Simulation summary

[rev-vdW-DF2] GeSb2S4, sheet, -1% biaxial strain in its plane: calculated E_gap = 0.21 eV
[DFT-PBE] wurtzite CdTe, -1% [0001] uniaxial strain: calculated E_gap = 0.65 eV [experiment: CdTe (P63mc): band gap = 1.47 eV (film, UV-Vis absorption)]
[DFT (r2SCAN)] Bi2Ga2Cd (Cmmm), at the lattice parameters of CdAl2Bi2: calculated E_gap = 0.00 eV
[HSE06@PBE] CuPt-ordered In0.5Ga0.5P, under 3 GPa pressure: calculated E_gap = 1.69 eV [experiment: In0.5Ga0.5P (CuPt-ordered, R3m) at ambient pressure: band gap = 1.8 eV (298 K, spontaneously ordered sample, approximate value)]
[DFT-PBEsol] Co9Mg5P7 (P-6), +1% [0001] uniaxial strain: calculated E_gap = 0.00 eV
[DFT-PBE] Cu6CSe (P-6m2), under 12 GPa pressure: calculated E_gap = 0.00 eV
[hybrid DFT (HSE06)] Ti2PbBaO6 (I4mm) (remark: doubtful: the k-points may have missed a band edge, or a crossing of bands): calculated E_gap = 3.71 eV
[HSE06@PBE] SnGe2STe2 (Cm), +1% [010] uniaxial strain: calculated E_gap = 0.86 eV
[hybrid DFT (HSE06)] HfO2 (P42/mnm), at the lattice parameters of VO2: calculated E_gap = 5.66 eV [experiment: unstrained HfO2 (phase not stated): band gap = 5.8 eV]
[HSE06@PBE] P2Se3 (P21/c), on the lattice of As2Se3: calculated E_gap = 2.03 eV
[vdW-DF2] ordered Sn0.5Ge0.5O2 (P21/c) (remark: doubtful: the gap is so narrow that the bands may be crossed or inverted): calculated E_gap = 0.08 eV
[optB88-vdW] Ga6AgIr (P-6m2), under 6 GPa pressure: calculated E_gap = 0.00 eV
[TPSS] SnTi2O (Cmmm): calculated E_gap = 0.00 eV
[DFT-PBE] GaAl2P2As (P3m1), +2% [11-20] uniaxial strain: calculated E_gap = 1.10 eV
[DFT-PBEsol] Ni2PdPt (R3m), at the lattice parameters of FePdNi2: calculated E_gap = 0.00 eV
[GW (G₀W₀@PBE)] zinc-blende InP (F-43m): calculated E_gap = 1.30 eV [experiment: band gap = 1.35 eV (sphalerite, at Γ)]